formula, space group, case, method, remark, result, experiment
orthorhombic MgGeN2, Pna21, "C substituting for N (site 2 of 2), 6.25% C", HSE06@PBE, -, calculated largest eigenvalue gap in the neighborhood of the Fermi level 1.952 eV; calculated energy gap between occupied and unoccupied states 1.939 eV; net magnetic moment of the simulation cell (spin only) 1 μ_B; maximum spin magnetic moment on a single atom 0.220 μ_B, "MgGeN2 (Pna21): band gap 4.28 eV (film, optical transmittance)"
Sc3InN4, P2/c, "Pb substituting for In, 1 in 4", LDA, -, calculated largest eigenvalue gap in the neighborhood of the Fermi level 0.480 eV; calculated energy gap between occupied and unoccupied states 0.000 eV, -
ordered Ge1.5Si1.5N4, P-6, -, AM05, -, calculated largest eigenvalue gap in the neighborhood of the Fermi level 3.131 eV; calculated energy gap between occupied and unoccupied states 3.131 eV, -
Bi2FeAlO6, R3, "neutral Fe vacancy (V_Fe), 40-atom host supercell", PBEsol, not the ground state, calculated largest eigenvalue gap in the neighborhood of the Fermi level 0.231 eV; calculated energy gap between occupied and unoccupied states 0.231 eV, -